DFT results

PET-OMAD-S (machine-learned potential) predicts that the (010) surface of PtPdGe2 [Pmc21] (6.2 Å film) has a surface energy of 1.7 J m⁻².
r²SCAN gives Ga₂Al₂PNSb₂ [P2] a vt (polycrystal) of 2.725 km s⁻¹ and a Debye temperature from elastic constants of 327.2 K.
GGA-PBEsol gives a (001) slab of orthorhombic NiGe [Pnma] (11.5 Å film) an E_vac − EF of 4.4 eV.
DFT-LDA gives an ultrathin sheet of SnPS₃ [R3̄] (1 layer) an ionization potential of 5.8 eV.
MACE-MPA-0 (machine-learned potential) predicts that ordered BaAg₂Hf₀.₅Zr₀.₅O₄ [P1̄] has a modulus of rigidity (Hill average) of 26.83 GPa, an E_VRH of 72.47 GPa, an ω_max(Γ) of the simulation cell of 604.2 1/cm, an energy of mixing ΔE_mix (reference states: BaAg₂HfO₄ and BaAg₂ZrO₄, both in space group C2/m) of -0.515 meV per atom, a Poisson's ratio νH in the Hill approximation of 0.350 and an aggregate compressional wave velocity VP of 4.365 km s⁻¹.
GGA-PBEsol gives Ga substituting for Si in alpha-quartz SiO2 [P3221] (16.7% Ga) a cell spin magnetic moment of 1 μ_B and a largest local spin magnetic moment μ_spin of 0.178 μ_B.
GGA-PBEsol gives Li₂SO [P6₃mc] a V/N of 12 A^3/atom.
GGA-PBEsol predicts that CaCoSi2O6 [C2/c] has an average distance from Co to its 6 nearest neighbors of 2.080 Å.
DFT-LDA predicts that an ultrathin sheet of CeZrO₂S₂ [R3m] (1 layer) has a calculated lowest direct bandgap of 1.036 eV.
GGA-PBEsol predicts that the (110) surface of BeSnP2 [I-42d] (9.5 Å film) has a surface energy of 1.0 J m⁻².
r²SCAN gives the (11-20) surface of Ge3C [P3m1] (7.1 Å film) (remark: doubtful: the gap is so narrow that the bands may be crossed or inverted) a calculated Eg of 0.1 eV.
optB88-vdW gives an ultrathin sheet of 3R-WS₂ (2 layers) (remark: doubtful) an ionization potential of 5.5 eV. In experiments on WS2 (R3m), the ionisation energy is 5.74 eV (film, 1 layer).
r²SCAN predicts that a Hg_Al center in magnesium aluminum boride MgAlB₄ [Immm] (1 in 4) (remark: doubtful) has a ΔE_sub of 3.8 eV.
GGA-PBEsol gives the titanium chromium nitride Ti₃CrN₄ [P4/mmm] a calculated Eg of 0.0 eV.
GGA-PBEsol predicts that a Si_Ge center (site 5 of 7) in Ge₇C [P3m1] (1 in 28) has a ΔE_sub of -0.3 eV.
PBE+D3(BJ) predicts that CeLaTe6 [Amm2] has a largest local spin magnetic moment μ_spin of 0.564 μ_B.
GGA-PBE predicts that InGaAlAsSb₂ [Cm] has a ρ_calc of 4.912 g/cm³, a mean distance to the closest neighbouring atom of 2.609 Å, an a of 16.23 Å, a lattice parameter b of 4.390 Å, a c lattice constant of 10.45 Å and an angle β between the conventional lattice vectors a and c of 105.8 °.
GGA-PBE predicts that a V_Cr[0] center in lanthanum chromium aluminum oxide La₂CrAlO₆ [R3̄] (40-atom cell) has an average outward movement of the atoms coordinating the defect site of 0.133 Å and a maximum change in position of a host atom of 0.348 Å.
HSE gives a sheet of BaSnF4 [P4/nmm] (2 layers) an ionization potential of 6.3 eV.
GGA-PBEsol predicts that a V_Co[0] center (next to 6 Co, 1 Ge and 6 Si) in ordered CoGe₀.₂₅Si₀.₇₅ [R3] (32-atom cell, from the pure elements) has a formation energy E_f of 1.5 eV.
MACE-MPA-0+D3(BJ) (machine-learned potential) gives BiSbSe3 [R3m] a modulus of rigidity (Hill average) of 16.29 GPa, an E_VRH of 42.43 GPa, a c11 of 70.58 GPa, a c12 of 27.46 GPa, a c13 of 25.47 GPa and a c33 of 39.03 GPa.
GGA-PBE gives the barium phosphide Ba₅P₄ [Pnma] a calculated Eg of 1.0 eV.
RPBE predicts that NaCl-type HfC has a DOS within ~0.2 eV of EF of 0.141 states/eV per atom.
MACE-MPA-0+D3(BJ) (machine-learned potential) predicts that an In_Hf center (next to 6 S) in ordered HfS₁.₅Se₀.₅ [P3m1] (1 in 8) has a ΔE_sub of 4.1 eV.